DFT results

We ran r²SCAN on monoclinic BaRh₂Si₂ (No. 15) and found that its ΔEf is -0.89 eV per atom. When monoclinic ordered IrAs₀.₅P₁.₅ (No. 4) is calculated with r2SCAN+rVV10, the density ρ is 9.70 g/cm3, the energy above the lowest-energy combination of other phases is 14 meV per atom and the cohesive energy is 5.57 eV per atom. We ran r²SCAN on orthorhombic BGeO₅Sc (No. 67) and found that its calculated minimum direct band gap is 3.53 eV. When triclinic Mn₂O₈Si₃ (No. 2) is calculated with HSE, the calculated minimum direct band gap is 3.31 eV. We ran r2SCAN+rVV10 on monoclinic CrO₅Ru (No. 15) and found that its largest atom-resolved magnetic moment is 0.56 μ_B, its saturation magnetisation μ_0M_s is 0.00 T, its absolute value of the spin polarization at EF is 0.00 % and its magnetic energy difference ΔE = E_other − EFM (lowest-energy other order) is -46 meV per magnetic atom. When orthorhombic GeO₄Ta (No. 42) is calculated with PET-MAD, harmonic, on a structure that the potential relaxed and DFT didn't, the MLIP-predicted lowest ω_opt(Γ) (< 0 if imaginary) is 37 cm^-1, the MLIP highest zone-center phonon frequency without the non-analytical correction is 905 cm^-1, the minimum phonon frequency over cell-doubling q-points with a machine-learned interatomic potential (negative values denote imaginary frequencies) is 33 cm^-1, the frequency of the most unstable phonon mode with a machine-learned interatomic potential (negative, or 0 if all modes are stable) is 0 cm^-1, the upper limit of the phonon spectrum predicted by an ML potential is 932 cm^-1 and the mean phonon frequency ⟨ω⟩ (MLIP) is 377 cm^-1. When tetragonal Cu₂GeO₄ (No. 132) is calculated with r2SCAN+U, the total magnetic moment per atom is 0.00 μB per atom. We ran r²SCAN on monoclinic MoNbSn₂ (No. 13) and found that its V/N is 25.5 Å3/atom. When the (130) surface of Th2Mn2In (Cmmm) is calculated with r²SCAN, the surface energy σ is 1.14 J/m2. When tetragonal B₂CoOs₄Sc₂W (No. 127) is calculated with GGA-PBEsol, the density ρ is 14.30 g/cm3, the energy above the lowest-energy combination of other phases is -12 meV per atom and the density of states at the Fermi level is 0.48 per eV per atom. When orthorhombic lithium superoxide is calculated with HSE, the V/N is 9.4 Å3/atom. When it is measured, the volume is 9.61 Å³/atom (diffraction). When monoclinic rhodium ditelluride (RhTe₂) (No. 12) is calculated with a learned potential, on a structure that the potential relaxed and DFT didn't, the MLIP-relaxed volume (no DFT relaxation) is 23.26 Å3/atom, the MLIP formation energy (MLIP-relaxed structure, no DFT relaxation) is -0.475 eV per atom and the ML-potential decomposition energy (negative if stable, structure relaxed by the potential and not by DFT) is -32 meV per atom. Experiment gives RhTe2 (Pa-3) a volume of 22.27 Å³/atom (diffraction). When rhombohedral ordered In₂.₅Al₀.₅O₂ (No. 166) is calculated with r²SCAN, the calculated VBM–CBM gap is 0.00 eV. We ran r2SCAN+rVV10 on triclinic GaMoTe₂ (No. 2) and found that its total magnetic moment per atom is 0.00 μB per atom. We ran GGA-PBEsol on rhombohedral FeH₃₀Rh₄Y₅ (No. 166) and found that its density ρ is 5.05 g/cm3 and its density of states at the Fermi level is 0.08 per eV per atom. When the (001) surface of Nb10V14InSn7H2 (Cmmm) is calculated with r²SCAN, the surface energy σ is 1.90 J/m2. We ran r²SCAN on monoclinic CsGaTe₂ (No. 15) and found that its bulk modulus K is 11 GPa. We ran r²SCAN on the (105) surface of tetragonal Hf₂InO₈Ta (No. 121) and found that its surface energy σ is 1.35 J/m2. When Sb2Te2S (R-3m) (start: HSE06) is calculated with G₀W₀@HSE06 with spin-orbit coupling, the G0W0 class margin is 0.12 eV and the E_inv (G0W0, negative for inverted bands) is 0.12 eV. We ran r²SCAN on rhombohedral As₂C₂Ca (No. 160) and found that its density ρ is 3.70 g/cm3, its energy above the lowest-energy combination of other phases is 162 meV per atom, its cohesive energy is 4.98 eV per atom and its density of states at the Fermi level is 0.13 per eV per atom. When tetragonal AsCu₃MnRu (No. 129) is calculated with r²SCAN (remark: the magnetic order is undecided), the largest atom-resolved magnetic moment is 3.81 μ_B, the saturation magnetisation μ_0M_s is 0.00 T, the absolute value of the spin polarization at EF is 0.00 % and the magnetic energy difference ΔE = E_other − EFM (lowest-energy other order) is -3 meV per magnetic atom. When triclinic BBa₃Br₃O₃ (No. 2) is calculated with r2SCAN+rVV10, the total magnetic moment per atom is 0.00 μB per atom. When the (120) surface of triclinic Cd₅F₅H₆O₇Tl (No. 1) is calculated with r2SCAN+rVV10, the surface energy σ is 0.76 J/m2. We ran r2SCAN+rVV10 on monoclinic BiNbO₅Sr (No. 14) and found that its ΔEf is -2.60 eV per atom.